With PET-OMat-S (machine-learned potential), we obtain for Ba3V2O8 [R-3m] (-2% biaxial strain in the (0001) plane) a volume of 16.3 Å³ per atom. When unstrained Ba3V2O8 (R-3m) is measured, the volume is 15.88 Å³/atom (diffraction).

With DFT (LDA), we obtain for VSe [P63/mmc] (remark: not the ground state) a density of states within about 0.2 eV of the Fermi level of 1.093 states/eV per atom, a mean Fermi velocity of 2.245 10⁵ m/s, a spin polarisation near the Fermi level of 63.27 % and a largest spin moment on one atom of 2.754 μB.

With DFT (PBEsol), we obtain for Ac2HfN2S2 [I4/mmm] (+3% uniaxial strain along [001]) a hole mass (harmonic mean over directions) of 0.343 m_e, an energy relative to the unstrained cell of 7.883 meV/atom and a uniaxial stress, positive in tension of 4.054 GPa.

With MACE-MPA-0 (machine-learned potential), we obtain for IrAu<sub>7</sub> [Fm-3m, No. 225] a lowest optical phonon at the zone centre (negative if imaginary) of 54.45 cm⁻¹.

Calculations on TaTiCo<sub>6</sub> [Pmm2, No. 25] with DFT (PBEsol) yield a density of states within about 0.2 eV of the Fermi level of 1.149 states/eV per atom, a spin polarisation near the Fermi level of -46.71 % and a largest spin moment on one atom of 0.981 μB.

With GW (G0W0@HSE06), we obtain for stannite Cu<sub>2</sub>ZnSiS<sub>4</sub> [I-42m, No. 121] a calculated band gap of 2.52 eV. When Cu2ZnSiS4 (β) is measured, the band gap is 3.2 eV (approximate value).

With rev-vdW-DF2, we obtain for KHCl<sub>2</sub> [P2<sub>1</sub>/m, No. 11] a mean electron mass of 0.46 electron masses.

With DFT (r2SCAN), we obtain for In<sub>2</sub>Al<sub>2</sub>PSb<sub>3</sub> [R3m, No. 160] an energy of formation of -0.25 eV per atom.